Computed values

cubic Co₆Hf₂C (Fm3̄m), FM ordering by DFT (PBEsol) → lattice constant a 7.397 Å, density 11.86 g/cm³, mean distance to the nearest neighbour 2.048 Å
monoclinic C₆H₆IP (P2₁/m), under uniaxial strain of -2.4% in the [010] direction by HSE06+D3 → lattice constant a 7.109 Å, lattice constant b 6.862 Å, lattice constant c 7.916 Å, density 2.035 g/cm³, mean distance to the nearest neighbour 1.247 Å, shortest distance from P to its first shell of neighbours 1.716 Å
hexagonal Cu₂YMg (P6₃/mmc), under 5 GPa by DFT (r2SCAN) → lattice constant a 4.429 Å, lattice constant c 8.224 Å, density 5.713 g/cm³, mean distance to the nearest neighbour 2.687 Å, shortest distance from Mg to its first shell of neighbours 2.659 Å, longest distance from Mg to its first shell of neighbours 2.659 Å
cubic MoNbBa₂O₆ (Fm3̄m), under 10 GPa by DFT (PBEsol) (remark: not the ground state) → lattice constant a 7.961 Å, density 7.366 g/cm³, mean distance to the nearest neighbour 2.151 Å, shortest distance from Ba to its first shell of neighbours 2.815 Å, longest distance from Ba to its first shell of neighbours 2.815 Å, change in volume -4.614 %
monoclinic HgPb₅Se₆ (C2/m), biaxially strained by -1.5% in the (001) plane by hybrid DFT (HSE06) → lattice constant a 7.380 Å, lattice constant b 12.67 Å, lattice constant c 7.631 Å, density 8.435 g/cm³, mean distance to the nearest neighbour 2.942 Å, shortest distance from Pb to its first shell of neighbours 2.973 Å
YAgSn (P63mc), +3.6% biaxial strain in the (0001) plane by DFT (r2SCAN) → lattice constant a 4.875 Å, lattice constant c 7.290 Å, density 6.982 g/cm³, mean distance to the nearest neighbour 2.971 Å, shortest distance from Y to its first shell of neighbours 3.113 Å, longest distance from Y to its first shell of neighbours 3.645 Å; vs measured: unstrained YAgSn (P63mc): a = 4.683, c = 7.372 Å (polycrystal, X-ray diffraction)
SnO2 (Pbca) by DFT (r2SCAN) → lattice constant a 5.494 Å, lattice constant b 9.646 Å, lattice constant c 5.747 Å, density 6.574 g/cm³, mean distance to the nearest neighbour 2.048 Å, shortest distance from Sn to another atom 2.040 Å; vs measured: SnO2 (tetragonal, P42/mnm): density 6.95 g/cm³ (293 K)
AgSe2Br6 (P-1), at 1 GPa by r2SCAN+D3(BJ) → lattice constant a 4.085 Å, lattice constant b 7.685 Å, lattice constant c 8.717 Å, density 4.778 g/cm³, mean distance to the nearest neighbour 2.416 Å, mean distance from the Ag site to its 4 nearest neighbours 2.614 Å